Calculated properties

Task: estimate the LDA result for HfMnF6 (space group Fm-3m) (ferromagnetic alignment).
Answer: V/N 16.2 Å³/atom

Task: estimate the PBEsol result for PdGe2 (space group C2/m).
Answer: V/N 17.2 Å³/atom

Q: What does PBEsol give for VHfO4 (space group I4_1md) (+1.5% strain applied along the [100] axis)?
A: The V/N is 11.1 Å³/atom.

Q: What does rev-vdW-DF2 give for AlSbSe2Te (space group P3m1)?
A: The V/N is 25.8 Å³/atom.

Task: estimate the r²SCAN+D3(BJ) result for In2Cu2Pd (space group R-3m).
Answer: V/N 15.8 Å³/atom

Task: estimate the rev-vdW-DF2 result for SOI2 (space group P2_1/c) (at 1 GPa).
Answer: V/N 28.0 Å³/atom

Q: What does r²SCAN+D3(BJ)-ATM give for C22H17N (space group C2) (at 3 GPa)?
A: The V/N is 8.2 Å³/atom.
As measured, C22H17N (C2) at ambient pressure has a volume of 9.67 Å³/atom (133 K, diffraction).

Task: estimate the r²SCAN+D3(BJ) result for C18H16N2O4 (space group P-1) (biaxially strained by -2% in the (100) plane).
Answer: V/N 9.0 Å³/atom
As measured, unstrained C18H16N2O4 (P-1) has a volume of 9.92 Å³/atom (293 K, diffraction).

Q: What does PET-OMat-S (machine-learned potential) give for HgSn4PbSe6 (space group P2/m)?
A: The V/N is 27.7 Å³/atom.

Task: estimate the HSE06 result for Cr3Mo2C2 (space group C2/m) (+1.2% strain applied along the [100] axis).
Answer: V/N 10.2 Å³/atom

Task: estimate the rVV10 result for C7H10NO5P (space group P-1) (at 2 GPa).
Answer: V/N 8.3 Å³/atom
Measurements on C7H10NO5P (P-1) at ambient pressure find a volume of 9.23 Å³/atom (100 K, diffraction).

Q: What does PET-OMAD-S (machine-learned potential) give for V5C3P2 (space group R-3m)?
A: The V/N is 10.4 Å³/atom.